Computed values

Compound; Space group; System; Theory; Result; observed
hexagonal HfTaN2; P-6m2; P at the N position, on 1 of 18 sublattice sites; DFT-PBEsol; "cell length a 3.047 Å; c 5.552 Å; avg. dopant–NN distance (6 neighbors) 2.367 Å; change in cell volume per atom 2.882 %"; -
tetragonal LaSi2NbO8; I-4m2; (100) surface plane, 7.0 Å slab; DFT-PBE; electron affinity 4.64 eV; -
tetragonal W3MoO12; P4; N at the O position (site 4 of 6), with 4.17% nitrogen; DFT-PBE; "net spin magnetic moment per cell 1 μB; largest local magnetic moment (spin contribution) 0.414 μB"; -
alpha-aluminum hydride; -; (11-20) surface plane, 4.5 Å slab; PBE0@PBE; computed E_gap 4.83 eV; bulk AlH3 (R-3c): optical gap = 3.72 eV (powder, UV-vis diffuse reflectance absorption edge)